DFT results

Formula, Space group, Case, Functional, Remark, Result, experimental value
MgS, P63mc, -, r²SCAN, -, static dielectric constant 6.3, "MgS (rock salt, Fm-3m): static permittivity = 11"
Al₄AsN₃, No. 215, -, PBEsol, -, volume 13.0 Å^3/atom, -
Pb₅Zr₃Sn₂O₁₅, No. 160, -, MACE-MPA-0 (machine-learned potential), -, arithmetic mean of the Voigt and Reuss shear moduli 38.68 GPa; VRH-averaged elastic modulus E 104.1 GPa; stiffness matrix element C11 208.7 GPa; stiffness matrix element C12 86.43 GPa; stiffness matrix element C13 65.61 GPa; stiffness matrix element C33 168.2 GPa, -
Al₃NPAs, No. 156, -1.5% uniaxial strain along [0001], PBE, -, average strain perpendicular to the loading direction 0.434 %, -
KLaTe2, R-3m, -, PBEsol, -, lowest optical phonon frequency at Γ (imaginary shown as negative) 87.91 cm⁻¹; one-third of the trace of the high-frequency dielectric tensor 6.466; directionally averaged long-wavelength refractive index 2.543; n_e − n_o -0.428, -
SnSiS₄, No. 156, -, r²SCAN, -, electron effective mass 0.45 mₑ, -
Li₂MnGe₂, No. 74, -, PBE, -, maximum spin magnetic moment on a single atom 3.230 μ_B, -
Cs₂LiV₃F₁₂, No. 166, -, PBE+U, -, total magnetic moment per atom 0.33 μB per atom, -
Co2Ni2GeSi3, Pm, -, PBEsol, -, a-axis lattice constant 5.217 Å; unit-cell parameter b 3.158 Å; unit-cell parameter c 5.788 Å; crystal density 6.828 g cm⁻³; avg. NN distance r_NN 2.270 Å; conventional unit-cell parameter β 90.03 degrees, -
MoReSe₄, No. 8, -, r²SCAN, -, calculated bandgap energy 0.00 eV, -
Cd₇S₂Se₅, No. 166, -, MACE-MPA-0 (machine-learned potential), without LO-TO splitting, highest optical phonon frequency at Γ 220 cm⁻¹, -
WMoS₄, -, "nanosheet, -1% biaxial strain in its plane", PBE, -, strain energy 3.529 meV atom⁻¹; avg. in-plane σ_2D (tension > 0) -1.780 N/m, -
nisbite (nickel diantimonide), -, +0.8% biaxial strain in the (010) plane, PBEsol, -, volume 20.9 Å^3/atom, unstrained NiSb2 (Pnnm): volume = 20.95 Å³/atom (diffraction)
SrCaSn₂O₆, No. 225, at 7.5 GPa, PBEsol, -, electron effective mass 0.24 mₑ, -
FeB-type MnB, Pnma, spins ferromagnetic, PBEsol, -, density of states within about 0.2 eV of the Fermi energy 0.513 states/eV per atom; spin polarization around the Fermi energy 28.03 %; maximum spin magnetic moment on a single atom 1.912 μ_B, -
ScAl2BP4, P3m1, -, PBE, -, volume 19.7 Å^3/atom, -
CdZnGe₄O₁₀, No. 38, "-2.4% biaxial strain in the (001) plane, other dimensions held", PET-OMAD-S+D3(BJ) (machine-learned potential), doubtful: it relaxed to a cell whose proportions differ from the given one's by over 8%, "strain energy 16.45 meV atom⁻¹; average in-plane normal stress (+ tensile, − compressive) -10.40 GPa", -
GeBi2S4, -, sheet, HSE06, doubtful, conduction band minimum below the vacuum level 5.99 eV, -
GeSiO4, C2, -, PBE, -, mean distance between the germanium site and the 4 closest atoms 1.763 Å, -
GaAlSb₂, No. 115, -, PBE+D3(BJ), -, volume 28.9 Å^3/atom, -
Al₂InN₃, No. 164, +2% biaxial strain in the (0001) plane, PBE, -, a-axis lattice constant 3.088 Å; unit-cell parameter c 7.475 Å; crystal density 5.672 g cm⁻³; avg. NN distance r_NN 2.138 Å; minimum distance from Al to its nearest neighbors 2.097 Å; distance from Al to its farthest first-shell neighbor 2.129 Å, -
MgHg₄Se₂Te₃, No. 119, -, PBEsol, -, volume 31.7 Å^3/atom, -
WSeTe, No. 187, -1% biaxial strain in the (0001) plane, rev-vdW-DF2, -, calculated bandgap energy 0.74 eV, -
ZnMnTe₂, No. 47, -, LAK, doubtful: it includes the strain energy of another functional's geometry, E_f -0.24 eV/atom, -
La₂ScAlO₆, No. 123, -, AM05, doubtful: it includes the strain energy of another functional's geometry, E_f -3.26 eV/atom, -
As2Se3, C2/m, -, PBE+D3(BJ), -, electron effective mass 0.21 mₑ, As2Se3 (phase not stated): electron mass = 0.36 m_e
W2S3Se, P2/m, -, GFN1-xTB (tight binding), -, volume 17.5 Å^3/atom, -
wurtzite gallium(III) antimonide, No. 186, -, PBEsol, without LO-TO splitting, highest optical phonon frequency at Γ 221 cm⁻¹, "GaSb (zinc blende, F-43m): highest zone-centre phonon = 225.6 cm⁻¹ (Raman scattering)"
NbFeSb, F-43m, -, LDA, -, lowest optical phonon frequency at Γ (imaginary shown as negative) 215.2 cm⁻¹, -
Ga₂AlNP₂, No. 44, at 5 GPa, SevenNet-0 (machine-learned potential), without LO-TO splitting, highest optical phonon frequency at Γ 489 cm⁻¹, -
BN, -, sheet, r²SCAN, without LO-TO splitting, highest optical phonon frequency at Γ 1371 cm⁻¹, -
Ti₂SiGe₃, No. 5, -, r²SCAN, -, a-axis lattice constant 4.976 Å; unit-cell parameter b 8.522 Å; unit-cell parameter c 5.006 Å; crystal density 6.156 g cm⁻³; avg. NN distance r_NN 2.599 Å, -